## Ni2BaGe2 [I4/mmm, No. 139]
r2SCAN+rVV10 results
mean atomic volume: 20 A^3/atom

## PtNiK2F6 [Fm-3m, No. 225]
PBE results
net magnetic moment μ: 0.0 μB/atom

## AlRh6NaSi3 [P-6m2, No. 187]
r²SCAN results
K0: 188 GPa

## VCoO3 [Pnma, No. 62]
r2SCAN+U results
mean atomic volume: 10 A^3/atom

## EuKO2 [I-42d, No. 122]
PBE results
max. atomic moment: 5.92 μB
μ_0M_s: 0.81 T
magnitude of the spin polarisation of the Fermi-level density of states: 100 %
energy of the lowest non-ferromagnetic order relative to the ferromagnetic state: 23 meV per magnetic atom

## NiAg2Cl6 [C2/m, No. 12]
r2SCAN+rVV10 results
net magnetic moment μ: 0.0 μB/atom

## VLi3O4 [I-42m, No. 121]
PBEsol results
q_Bader(O): -1.20 e

## AlZn3CsSe5 [P222_1, No. 17]
r2SCAN+rVV10 results
mass per unit volume: 4.95 g/cm^3
energy above the convex hull of competing phases: 51 meV per atom
cohesive energy Ec: 3.31 eV/atom

## Lu3NaCO3 [Pm-3m, No. 221]
r²SCAN results
mean atomic volume: 13 A^3/atom

## NiMnO3 [Im-3]
r²SCAN results
max. atomic moment: 4.52 μB
μ_0M_s: 0.63 T
magnitude of the spin polarisation of the Fermi-level density of states: 100 %
energy of the lowest non-ferromagnetic order relative to the ferromagnetic state: -8 meV per magnetic atom
measured: NiMnO3 (R-3): ordered moment 2.2 μB (for Mn, neutron diffraction); NiMnO3 (ilmenite, R-3): saturation magnetisation 0.126 T (298 K)

## IrLaO3 [Pnma, No. 62]
r²SCAN results
G: 55 GPa
elastic modulus: 151 GPa

## NiCo5Hf2B2 [P4/mbm, No. 127]
r²SCAN results
mass per unit volume: 10.96 g/cm^3
energy above the convex hull of competing phases: 84 meV per atom
cohesive energy Ec: 5.71 eV/atom
D(EF): 0.40 per eV per atom

## K2B6H6 [Fm-3m]
DD-r2SCANH results
excess of the smallest direct bandgap over the fundamental bandgap at the DD-r2SCANH level: 0.00 eV

## PtMg2Ca [Cmcm, No. 63]
r²SCAN results
mass per unit volume: 5.20 g/cm^3
energy above the convex hull of competing phases: -9 meV per atom
cohesive energy Ec: 3.47 eV/atom
D(EF): 0.55 per eV per atom

## NaCdPb [P-62m]
r²SCAN results
mass per unit volume: 7.25 g/cm^3
energy above the convex hull of competing phases: 14 meV per atom
cohesive energy Ec: 1.83 eV/atom
D(EF): 0.23 per eV per atom

## Mg [I4/mmm, No. 139], compare: elements
PBE results
DFT-PBE atomic volume: 22.94 A^3/atom
GGA-PBE formation energy E_form: 0.028 eV/atom
measured: Mg (P63/mmc): volume 23.79 Å³/atom (diffraction)

## SnNiMnLi [F-43m, No. 216]
PBE results
heat of formation: -0.2 eV/atom

## Ta3N5 [Cmcm, No. 63]
PBE results
heat of formation: -1.0 eV/atom
measured: formation enthalpy -849.8 kJ/mol (powder, high-temperature oxide melt drop solution calorimetry)

## liberite (BeLi2SiO4)
r²SCAN results
mean atomic volume: 9 A^3/atom
measured: volume 8.88 Å³/atom (diffraction)

## Mn2RbSbTe [I4mm, No. 107]
r2SCAN+rVV10 results
max. atomic moment: 4.17 μB
μ_0M_s: 0.00 T
energy of the lowest non-ferromagnetic order relative to the ferromagnetic state: -339 meV per magnetic atom

## BaS·8H2O [Amm2]
r²SCAN results
net magnetic moment μ: 0.0 μB/atom

## CuKO2 [Cmcm, No. 63]
r²SCAN results
transport spin polarization for the optimal current direction: 0.0 %
largest altermagnetic splitting between spin-up and spin-down bands: 0.00 eV
mean altermagnetic band splitting: 0.000 eV

## BiBa2O3I [P2_1, No. 4]
HSE06 results
calculated VBM–CBM gap: 4.7 eV

## GaZrIr2 [I4/mmm, No. 139]
PBE results
K0: 209 GPa